{"formula": "(101̄0)-oriented β-Cr₂N surface", "sg": "No. 162", "case": "16.3 Å thin film", "xc": "HSE12s", "calculated E_gap [eV]": 0.0, "expt.": "bulk Cr2N (P-31m): band gap = 0 eV (metallic, no gap)"}
{"formula": "(101̄0)-oriented 2H-AgAlO₂ surface", "case": "12.5 Å thin film", "xc": "HISS", "calculated E_gap [eV]": 3.2, "expt.": "AgAlO2 (Pna21): optical gap = 2.95 eV (at an unstated temperature, on a powder)"}
{"formula": "HfTi₂O", "case": "slab model of the (100) surface, roughly 9 angstroms thick, using the ordered phase's crystallographic axes, outermost titanium atoms replaced by molybdenum", "xc": "r2SCAN", "calculated E_gap [eV]": 0.0}
{"formula": "(100)-oriented Rb₄OBr₂ surface", "sg": "No. 139", "case": "13.5 Å thin film", "xc": "HSE03", "calculated E_gap [eV]": 1.4}
{"formula": "(010)-oriented KLi₂As surface", "sg": "No. 59", "case": "9.9 Å thin film", "xc": "HSE06", "calculated E_gap [eV]": 1.5}
{"formula": "(101̄1)-oriented Ta₂MoN₃ surface", "sg": "No. 189", "case": "9.7 Å thin film", "xc": "LDA", "calculated E_gap [eV]": 0.0}
{"formula": "(101̄0)-oriented CoGa₂Al₆ surface", "sg": "No. 189", "case": "11.8 Å thin film", "xc": "r2SCAN", "calculated E_gap [eV]": 0.0}
{"formula": "SrBiO2Br", "sg": "P21/m", "case": "(010) surface, 8.5 Å film", "xc": "HSE06", "calculated E_gap [eV]": 4.3}
{"formula": "(100)-oriented Ni₆SnTe₂ surface", "sg": "No. 107", "case": "5.6 Å thin film", "xc": "HSE12s", "calculated E_gap [eV]": 0.0}
{"formula": "(010)-oriented TlGeI₃ surface", "sg": "No. 62", "case": "4.3 Å thin film", "xc": "sX-LDA", "calculated E_gap [eV]": 3.1}
{"formula": "(001)-oriented NaHg surface", "sg": "No. 63", "case": "5.1 Å thin film", "xc": "PBEsol", "calculated E_gap [eV]": 0.0}
{"formula": "(110)-oriented Sc₄RhGa₃ surface", "sg": "No. 123", "case": "4.7 Å thin film", "xc": "r²SCAN+SOC", "calculated E_gap [eV]": 0.0}
{"formula": "Al₃GaTeSeS₂", "sg": "No. 6", "xc": "AM05", "calculated E_gap [eV]": 1.4}
{"formula": "ZrRhAs", "sg": "No. 189", "xc": "HSE06", "calculated E_gap [eV]": 0.0}
{"formula": "Sr2Pd", "case": "(001) film, about 10 Å thick", "xc": "PBEsol", "calculated E_gap [eV]": 0.0}
{"formula": "Cd₂Zn₄STe₄Se", "sg": "No. 8", "xc": "revPBE0", "calculated E_gap [eV]": 2.1}
{"formula": "(110)-oriented Ir₂ZnAl surface", "sg": "No. 225", "case": "12.7 Å thin film", "xc": "HSE06", "calculated E_gap [eV]": 0.0}
{"formula": "BaNi₂Si", "sg": "No. 166", "xc": "N12", "calculated E_gap [eV]": 0.0}
{"formula": "(112̄0)-oriented RaCa₂As₂ surface", "sg": "No. 164", "case": "12.2 Å thin film", "xc": "r2SCAN", "calculated E_gap [eV]": 1.3}
{"formula": "Sr₃Ta₂O₈", "sg": "No. 166", "xc": "evGW0@r²SCAN", "calculated E_gap [eV]": 6.1}
{"formula": "MgTe", "sg": "No. 59", "xc": "HSE06", "calculated E_gap [eV]": 3.2, "expt.": "MgTe (phase not stated): band gap = 3.5 eV (approximate)"}
{"formula": "In₂SnSiO₆", "sg": "No. 157", "xc": "HSE06", "calculated E_gap [eV]": 2.8}
{"formula": "YInI₆", "sg": "No. 5", "case": "2D sheet, number of layers: 2", "xc": "r²SCAN+D3(BJ)", "calculated E_gap [eV]": 2.1}
{"formula": "Hg₂Zn₃SeTe₄", "sg": "No. 160", "xc": "HSE06", "calculated E_gap [eV]": 0.5}